Simulation summary

1. Al4In2P3As3 (P3m1): GGA-PBEsol enthalpy of formation -0.38 eV atom⁻¹
2. Mg3RbKGeP4 (P2), under uniaxial strain of -1.2% in the [001] direction: GGA-PBEsol strain energy per atom 0.320 meV atom⁻¹, uniaxial stress σ (positive in tension) -0.356 GPa
3. SnZn2Se3S (Cm): M06-SX ΔH_mix relative to Zn2SnSe4 (I-42m) and Zn2SnS4 (I-42m) 3.710 meV atom⁻¹
4. SnBr2 (C2/m), P = 8 GPa: rVV10 atomic volume 26.3 Å^3/atom
5. Ag3KCs2C6 (C2/m): WC calculated Eg 2.47 eV
6. SnInAg10 (C2/m), biaxial ε∥ = +1.5%, (001) plane: PET-OMat-S (machine-learned potential) strain energy per atom 0.917 meV atom⁻¹, mean biaxial stress (tension positive) 0.465 GPa
7. Zn6Se5S (P31m): r²SCAN calculated Eg 2.02 eV
8. BiSnIn2Cu (P3m1): HSE atomic volume 25.8 Å^3/atom
9. ZnPt3 (I4/mmm), fixed Ir3Zn cell: LDA N(E) within ~0.2 eV of EF 1.058 states/eV per atom, Fermi velocity averaged over the Fermi surface 2.831 10⁵ m/s
10. anti-ThCr2Si2-type BiGd2O2, (001) in-plane biaxial strain of +2%, no out-of-plane cell relaxation: BLYP+U total magnetic moment per atom 2.80 μ_B/atom
11. SnIn2Ni2Sb (P-4m2), fixed Au2In2SnSb cell: HISS N(E) within ~0.2 eV of EF 0.397 states/eV per atom
12. TiN (P-6m2): GGA-PBEsol atomic volume 9.6 Å^3/atom; vs expt.: TiN (Fm-3m): volume = 9.49 Å³/atom (diffraction)
13. Sn2Cu2Ag (P-6m2), fixed PdCu2Sn2 cell: HSE03 calculated Eg 0.00 eV
14. Ba2YO3F (P4/nmm): r²SCAN (remark: without LO-TO splitting) top zone-centre optical mode 566 cm⁻¹
15. BeZn5SSe5 (Pm), at 1 GPa: r²SCAN longest Be–neighbour distance in the first coordination sphere 2.328 Å, change in cell volume -1.394 %
16. defect chalcopyrite Ga2ZnSe4: GGA-PBEsol elastic constant C44 36.36 GPa, max. Γ phonon freq. (computed cell) 253.8 cm⁻¹, ν_VRH 0.245, longitudinal acoustic velocity (polycrystalline average) 3.853 km/s, shear sound speed (polycrystalline) 2.238 km/s, Debye temperature from elastic wave velocities 258.0 K
17. BaAl2Se4 (Cccm): r²SCAN lowest ω_opt(Γ) (< 0 if imaginary) 34.17 cm⁻¹, average lattice thermal conductivity at room temperature 2.478 W/m·K, average κL at room temperature (isotopically pure) 2.519 W/m·K
18. ZnAg2SiO4 (Pc): r²SCAN (remark: without LO-TO splitting) top zone-centre optical mode 930 cm⁻¹
19. CuMo3 (Cmmm): r2SCAN+rVV10 atomic volume 14.6 Å^3/atom
20. SnBa4Ge3O12 (P1): GGA-PBEsol enthalpy of formation -2.29 eV atom⁻¹
21. NiSi2 (Fm-3m), +6.75% shear strain between [110] and [001]: GFN1-xTB (tight binding) (remark: without LO-TO splitting) top zone-centre optical mode 226 cm⁻¹
22. Cd2PbS2Se (Cmc2_1): HSE (remark: without LO-TO splitting) top zone-centre optical mode 286 cm⁻¹
23. CdZnSeTe (I212121), at 8 GPa: PBE0-1/3 atomic volume 25.4 Å^3/atom
24. In2SbS (P4/mmm): TM (remark: doubtful) Fermi velocity averaged over the Fermi surface 9.318 10⁵ m/s
25. PtBr3I (C2/m): rVV10 mean nearest-neighbour distance of Br 2.562 Å
26. Mo2W2NbTa3 (Pmm2): HISS+SOC N(E) within ~0.2 eV of EF 0.623 states/eV per atom
27. palmierite-type V2Sr3O8, biaxial ε∥ = -1.2%, (0001) plane: HLE17 calculated Eg 3.68 eV; vs expt.: unstrained V2Sr3O8 (R-3m): optical gap = 3.75 eV (powder, diffuse reflectance edge)
28. AlCuCo2 (I4/mmm): PET-OMat-S (machine-learned potential) atomic volume 11.6 Å^3/atom
29. GaPbTlH6 (P3m1): PET-MAD-S 1.6 (machine-learned potential) lowest ω_opt(Γ) (< 0 if imaginary) 45.75 cm⁻¹
30. Zr2TaS6 (P-3m1), fixed TaZr2Se6 cell: optB88-vdW N(E) within ~0.2 eV of EF 0.354 states/eV per atom
31. Zn3MgS2Se2 (R3m), under uniaxial strain of -0.5% in the [0001] direction: HSE calculated Eg 2.67 eV
32. CuAuPt4 (P4/mmm): GGA-PBEsol N(E) within ~0.2 eV of EF 1.229 states/eV per atom, shear modulus (VRH average) 60.33 GPa, VRH Young's modulus 167.3 GPa, elastic constant C11 383.5 GPa, elastic constant C12 160.4 GPa, elastic constant C13 211.1 GPa